compound  space group  case  observed  theory  remark  net spin moment of the cell [μB]  largest spin moment on one atom [μB]
D019 Fe3Ga  P63/mmc  -  Fe3Ga (Fm-3m): ordered moment = 1.7 μB (for Fe)  HISS  -  50.14  2.976
Sn3Ge2S5Se5  P1  P_S (site 2 of 5), 1 out of 10  -  optB88-vdW  doubtful: the moment doesn't fit the electron count, so bands are partly filled on this k-mesh  0.502  0.098